DFT results

Task: estimate the GFN1-xTB (tight binding) result for B4P2AsSb (Pmm2) (+2% uniaxial strain along [001]).
Answer: volume 13.4 Å³ per atom

Task: estimate the rigid-ion Morse (force field) result for Sr2ZrTiO6 (strontium zirconium titanium oxide) (P4mm) (remark: doubtful).
Answer: volume 13.3 Å³ per atom

Task: estimate the MACE-MPA-0 (machine-learned potential) result for HfCrCN (P3m1).
Answer: volume 10.2 Å³ per atom

Experiment gives unstrained Cu2SnS3 (Cc) a volume of 20.06 Å³/atom (293 K, diffraction).
Task: estimate the PET-OMat-S (machine-learned potential) result for Cu2SnS3 (Cc) (-1% biaxial strain in the (001) plane).
Answer: volume 20.2 Å³ per atom

Q: What does PBEsol give for LaScS3 (Pnma) (-2.25% biaxial strain in the (010) plane)?
A: The volume is 21.4 Å³ per atom.

Q: What does PBEsol give for Y2AgO4 (I4/mmm)?
A: The volume is 13.0 Å³ per atom.

Task: estimate the PBE result for CdPbSb2 (cadmium lead antimonide) (P-4m2) (at 2 GPa).
Answer: volume 36.0 Å³ per atom

Q: What does PBEsol give for Sb2AlP2As (I-4m2)?
A: The volume is 25.7 Å³ per atom.

Q: What does rev-vdW-DF2 give for WReS4 (tungsten rhenium sulfide) (P-6m2)?
A: The volume is 17.8 Å³ per atom.

Measurements on unstrained InSb (F-43m) find a volume of 33.98 Å³/atom (diffraction).
Q: What does PBEsol give for zinc blende InSb ((001) in-plane biaxial strain of +3%)?
A: The volume is 35.5 Å³ per atom.

Q: What does r2SCAN+D3(BJ) give for PI3 (P63)?
A: The volume is 40.3 Å³ per atom.

Task: estimate the PBEsol result for LiOsO3 (lithium osmium oxide) (R-3c).
Answer: volume 9.8 Å³ per atom